Simulation summary

| compound | space group | case | method | remark | result | experiment |
|---|---|---|---|---|---|---|
| magnesium acetylide | P4₂/mnm, tetragonal | (001) plane strained biaxially by +1.6%, remaining dimensions unchanged | hybrid DFT (HSE06) | - | computed smallest direct gap 4.121 eV; median photon energy of the optical transitions 8.353 eV; strain energy 4.809 meV atom⁻¹; average in-plane stress (tensile positive) 3.742 GPa | - |
| NbMo₆ | R3̄m, rhombohedral | ε_biax = -1.2% in the (0001) plane | DFT (r2SCAN) | - | relative change in the (0001) interplanar spacing 1.274 % | - |
| AlB₃As₄ | R3m, rhombohedral | [11̄00] axis strained uniaxially by +2% | hybrid DFT (HSE06) | - | atomic volume 16 A^3/atom | - |
| WMo₃S₂Se₆ | P3m1, trigonal | - | r2SCAN+D3(BJ) | - | formation energy -0.8 eV per atom | - |
| Ru₃AlCo₃ | R3m, rhombohedral | - | DFT (r2SCAN) | not the ground state; doubtful | formation energy 0.1 eV per atom | - |
| HfAg | P4/nmm, tetragonal | - | DFT (r2SCAN) | - | optical reflectivity at a wavelength of 589 nm 55.13 %; refractive index at 589 nm 3.823; Im(ñ) at 589 nm 3.290; refractive index at 193 nm 1.778; Im(ñ) at 193 nm 1.788 | - |
| CrPdAu₆ | C2/m, monoclinic | - | SevenNet-l3i5 (machine-learned potential) | - | atomic volume 17 A^3/atom | - |
| Co₃PtNi₂ | P2/m, monoclinic | - | LDA (VWN) | - | net magnetization 1.1 μB per atom | - |
| Ag₂Te₂O₇ | Imma, orthorhombic | ε_biax = +1.5% in the (001) plane | hybrid DFT (HSE06) | doubtful | computed E_g 0.5 eV | - |
| zinc telluride | P6₃/mmc, hexagonal | initial structure: P63/mmc | DFT-PBEsol | - | cell parameter a 4.467 Å; lattice parameter c 6.454 Å; ρ_calc 5.746 g/cm³; average nearest-neighbor distance 2.579 Å; minimum Zn–neighbor distance d_min 2.579 Å | ZnTe (zincblende, F-43m): density = 5.636 g/cm³ |
| Ca₂MnO₃ | Immm, orthorhombic | +3.6% strain along [010], no Poisson relaxation | PBEsol+DMFT | - | max. long-lived d moment (PM state) 4.868 μ_B; largest instantaneous d-shell moment m_inst 4.881 μ_B | - |
| MgAg2MoSe4 | I-4 | - | HSE12s | not the ground state | lowest optical phonon frequency at Γ (imaginary shown as negative) 31.55 1/cm | - |
| CsLaS₂ | R3̄m, rhombohedral | ε_biax = -0.8% in the (112̄0) plane | PET-OMat-S (machine-learned potential) | - | strain energy 0.943 meV atom⁻¹; average in-plane stress (tensile positive) -0.583 GPa | - |
| AlBN₂ | P3m1, trigonal | ε_biax = +1.5% in the (0001) plane | PET-OMat-S (machine-learned potential) | - | atomic volume 9 A^3/atom | - |
| Mn₆NiAl | Pm3̄, cubic | - | DFT-PBEsol | - | formation energy 0.0 eV per atom | - |
| C4N5Se3 | P-1 | - | r2SCAN+D3(BJ) | - | atomic volume 15 A^3/atom | - |
| Zr₂Au₄Ga₃ | C2/m, monoclinic | - | DFT (r2SCAN) | - | formation energy -0.4 eV per atom | - |
| C4H16B5NO11 | P1 | +0.75% biaxial strain in the (001) plane | HSE06+D3 | - | atomic volume 9 A^3/atom | unstrained C4H16B5NO11 (P1): volume = 9.50 Å³/atom (120 K, diffraction) |
| HgGa₄As₄Se | R3m, rhombohedral | [11̄00] axis strained uniaxially by +3.6% | hybrid DFT (HSE06) | - | computed smallest direct gap 0.756 eV; strain energy 9.498 meV atom⁻¹; uniaxial stress σ (positive in tension) 3.629 GPa | - |
| B₂Al₂AsSb₃ | Fmm2, orthorhombic | - | hybrid DFT (HSE06) | - | computed smallest direct gap 0.505 eV | - |
| In₂BiSe | P4/mmm, tetragonal | - | DFT (r2SCAN) | - | atomic volume 28 A^3/atom | - |
| Nb₇Ge | I4/mmm, tetragonal | [110] axis strained uniaxially by +3% | DFT (r2SCAN) | - | electronic density of states near the Fermi level (within about 0.2 eV) 1.105 states/eV per atom; strain energy 5.274 meV atom⁻¹; uniaxial stress σ (positive in tension) 3.404 GPa | - |
| thallium hexafluoroantimonate | R3̄m, rhombohedral | initial structure: R3̄m | PET-MAD-S 1.6 (machine-learned potential) | - | bulk modulus B 20 GPa | - |
| Cs4CdZnGe2 | C2/m | +3% biaxial strain in the (001) plane, other dimensions held | r2SCANh | - | computed E_g 1.0 eV | - |